Computed values

DFT (PBE) predicts that rocksalt ScN has a volume per atom of 12 Å3/atom. In the lab, it shows a volume of 11.46 Å³/atom (diffraction).
LDA (VWN) predicts that C2 Hf1 Si1 (P3m1, #156) has an effective mass of electrons of 0.33 m_0.
DFT (r2SCAN) gives the iridium oxide IrO2 (P42/mnm, #136) an out-of-plane (c-axis) ρλ product of 15.70 10⁻¹⁶ Ω m².
DFT (PBE) gives ZrNbCN (P3m1) a formation energy from the elements of -1.1 eV atom⁻¹.
DFT (PBEsol) predicts that Na2ZnGe (F-43m) has a volume per atom of 19 Å3/atom. In experiments on Na2ZnGe (Cmcm), the volume is 23.45 Å³/atom (167 K, diffraction).
DFT (PBEsol) predicts that otavite (CdCO3) ([0001] axis strained uniaxially by +1.5%) (remark: doubtful) has a lattice contribution to the thermal conductivity normal to the c axis at 300 K of 3.902 W/m·K.
DFT (r2SCAN) predicts that NiAs-type PtSb has a phonon-limited basal-plane resistivity at 300 K of 17.04 uOhm cm and a mean free path l_e of conduction electrons at 300 K of 6.575 nm.
PET-OMat-S (machine-learned potential) gives the scandium indium aluminum nitride ScInAlN3 (P3m1, #156) ([0001] axis strained uniaxially by +3%) (remark: without LO-TO splitting) a highest phonon wavenumber at q = 0 (without LO–TO splitting) of 626 cm^-1.
DFT (PBE) gives RhIn3 intermetallic (Pm-3m, #221) a Fermi-surface average of v_F of 4.779 10⁵ m/s.
DFT (r2SCAN) predicts that Tl (P63/mmc) (at 0.5 GPa) has a volumetric strain of -1.580 %.
DFT (PBEsol) predicts that WAs (I41md) (on the lattice of NbAs) has a mean NN distance of 2.604 Å and a mean distance between the tungsten site and the 6 closest atoms of 2.607 Å.
DFT (LDA) gives zincblende BP (F-43m, #216) ([111] axis strained uniaxially by -0.5%) a computed smallest valence-to-conduction band gap at the same k-point of 3.414 eV. In experiments on BP (F-43m), the smallest direct gap is 4.25 eV (film, photo- and electroreflectance).